Simulation summary

| Compound | Symmetry | Theory | Volume [Å3/atom] | lab value |
|---|---|---|---|---|
| FeIrTa₅V | Pmm2 | r2SCAN | 16.0 | - |
| ilmenite nickel titanium oxide | R-3 | BEEF-vdW | 10.4 | volume 10.08 Å³/atom (diffraction) |
| Zr5Fe4Co | P4/mmm | MACE-MPA-0 (machine-learned potential) | 16.1 | - |
| BaEuO₅Ti₂ | I4mm | MACE-MPA-0 (machine-learned potential) | 14.1 | - |
| IrMo₃Nb₄ | Pmmm | PET-OMAD-S (machine-learned potential) | 16.2 | - |
| orthorhombic silicon diarsenide | - | HSE06+D3 | 23.6 | SiAs2 (Pa-3): volume 18.21 Å³/atom (diffraction) |
| O₃Sr₄ | P-43m | PBEsol | 25.9 | - |
| ordered LiBiSe₀.₅S₀.₅ | Pm | PET-OMAD-S+D3(BJ) (machine-learned potential) | 22.8 | - |
| Cs₂PdTe₂ | Immm | PET-OMAD-S (machine-learned potential) | 37.1 | - |
| CaN₂Zr | Imma | HSE06 | 13.0 | - |
| zirconium oxide (ZrO₂) | Pbcn | r2SCAN | 12.4 | ZrO2 (P21/c): volume 11.88 Å³/atom (diffraction) |
| Pt₂Te | P6₃/mmc | r2SCAN+SOC | 19.5 | - |
| BFe₆Ge₂ | P-62m | PBEsol | 11.0 | - |
| Hg₂Mg₂S₇Zn₃ | Cm | r2SCAN | 22.1 | - |
| CoMoRhTa | Fmmm | HSE06 | 14.0 | - |
| ordered SrPb₂Te₁.₅Se₁.₅ | C2/m | PBEsol | 31.6 | - |
| Mg4PdZn2 | R-3m | r2SCAN | 18.5 | - |
| ordered Zr₀.₅Ti₁.₅Ge | Fmm2 | r2SCAN | 17.2 | - |
| HfIn₂MnS₆Ti | C2 | PBEsol | 21.1 | - |
| Cl₃IPdRb₂ | Amm2 | HSE06 | 36.4 | - |
| ordered Cd₀.₂Zn₀.₈S₀.₈Se₀.₂ | I-4m2 | HSE06 | 21.6 | - |
| ordered Hf₀.₅Zr₀.₅NbN₂ | P3m1 | r2SCAN+D3(BJ)-ATM | 11.1 | - |
| ordered Cd₀.₄Zn₀.₆S₀.₄Te₀.₆ | R3m | r2SCAN | 27.3 | - |
| ordered AgGe₀.₅Si₀.₅S₂ | Pmn2₁ | r2SCAN | 21.7 | - |
| Ni₄SiY | Cmmm | SG4 | 13.2 | - |
| rock-salt aluminium phosphide | - | r2SCAN | 16.0 | - |
| CoV₂ | I4/mcm | PBEsol | 12.2 | - |
| Ga₃Mn₂ | P4/m | MACE-MPA-0 (machine-learned potential) | 14.3 | - |
| ordered Hg₀.₅Zn₀.₅Se₀.₅Te₀.₅ | Pmn2₁ | Stillinger-Weber (force field) | 27.8 | - |
| As₂Ba₅P | Ama2 | r2SCAN | 37.2 | - |
| In₃S₂Se₂ | C2/m | r2SCAN+D3(BJ)-ATM | 23.6 | - |
| Ba₄Ca₅Sr₄ | I4/m | PBEsol | 49.7 | - |